DFT results

| crystal | symmetry | case | theory | mean atomic volume [A^3/atom] | lab value |
|---|---|---|---|---|---|
| Cu3AuIn4Te8 | P1 | - | r2SCAN+rVV10 | 30.5 | - |
| SrSiP2 | C2/c, monoclinic | - | r2SCAN meta-GGA | 23.0 | - |
| GaSiS3 | P-31m, trigonal | - | r2SCAN+rVV10 | 19.9 | - |
| spinel LiAl5O8 | - | - | r2SCAN meta-GGA | 8.8 | - |
| Cd15Be8NbO24 | P1, triclinic | - | r2SCAN meta-GGA | 12.2 | - |
| Ni | - | - | r2SCAN+rVV10 | 10.4 | volume = 10.94 Å³/atom (diffraction) |
| Ag2InGaTe2Se2 | C2 | - | r2SCAN meta-GGA | 29.3 | - |
| Cu3Au-type TiIr3 | - | - | r2SCAN meta-GGA | 14.3 | volume = 14.36 Å³/atom (diffraction) |
| Li12ZnFe3(HPO4)4(PO4)4 | P-1, triclinic | - | r2SCAN+U | 9.4 | - |
| ErAl2Ge2 | P-3m1, trigonal | - | r2SCAN meta-GGA | 20.3 | - |
| Hf2TiSi2 | P4/mbm | - | r2SCAN meta-GGA | 17.2 | - |
| Co | Fm-3m, cubic | no spin | r2SCAN meta-GGA | 9.9 | Co (Fm-3m): volume = 11.17 Å³/atom (diffraction) |